DFT results

formula; space group; system; functional; remark; result; measured
Sb2AsTe; R-3m, #166; in the unit cell of Bi2AsTe; optB86b-vdW; doubtful; "density of states within about 0.2 eV of the Fermi level 0.690 states/eV per atom; mean Fermi velocity 8.734 10⁵ m/s"; -
Sc3TiSn2N2; P3m1, #156; +1.6% (0001) biaxial strain, out-of-plane dimension fixed; DFT (PBEsol); -; "density of states within about 0.2 eV of the Fermi level 0.408 states/eV per atom; energy relative to the unstrained cell 7.801 meV/atom; mean in-plane stress, positive in tension 4.741 GPa"; -
TlGeTe3; P21/m, #11; -; DFT (LDA); doubtful: the cell's symmetry or starting geometry may have kept it from a lower structure; density of states within about 0.2 eV of the Fermi level 0.424 states/eV per atom; -
SrMnO3; R-3c, #167; -; WC; not the ground state; "density of states within about 0.2 eV of the Fermi level 0.334 states/eV per atom; spin polarisation near the Fermi level 98.01 %; largest spin moment on one atom 2.487 μB"; SrMnO3 (cubic perovskite, Pm-3m): ordered moment = 2.6 μB (for Mn)
Ca3PdGa3Ge2; P-62m, #189; under biaxial strain of +3% in the (0001) plane; DFT (PBEsol); -; "density of states within about 0.2 eV of the Fermi level 0.294 states/eV per atom; energy relative to the unstrained cell 12.32 meV/atom; mean in-plane stress, positive in tension 3.340 GPa"; -
Ru3ZnSi2; P4/mmm, #123; -; DFT (PBEsol); -; density of states within about 0.2 eV of the Fermi level 0.631 states/eV per atom; -
Y3PdZn2; P4/mmm, #123; -; DFT (PBEsol); -; density of states within about 0.2 eV of the Fermi level 0.689 states/eV per atom; -
infinite-layer CaCuO2; -; sheared by +3.6% between the [001] and [100] axes; rMS-RPBEl; -; "density of states within about 0.2 eV of the Fermi level 0.176 states/eV per atom; mean Fermi velocity 6.796 10⁵ m/s; energy relative to the unstrained cell 1.687 meV/atom; shear stress 1.274 GPa"; -
ordered Hf0.5Zr0.5Ag4; C2/m, #12; +3.6% axial strain along [100] at fixed cross-section; DFT (r2SCAN); -; "density of states within about 0.2 eV of the Fermi level 0.436 states/eV per atom; energy relative to the unstrained cell 11.56 meV/atom; uniaxial stress, positive in tension 5.394 GPa"; -
Cr3B4; Immm, #71; uniaxial [001] strain of -1.6%; v2-sregTM; -; density of states within about 0.2 eV of the Fermi level 0.655 states/eV per atom; -
UBi2; P4/nmm; -; rVV10; not the ground state; "density of states within about 0.2 eV of the Fermi level 2.178 states/eV per atom; spin polarisation near the Fermi level 76.54 %; largest spin moment on one atom 2.196 μB"; ordered moment = 2.1 μB (for U)
ScSbS2; C2/c, #15; -; DFT (PBEsol); -; density of states within about 0.2 eV of the Fermi level 0.163 states/eV per atom; -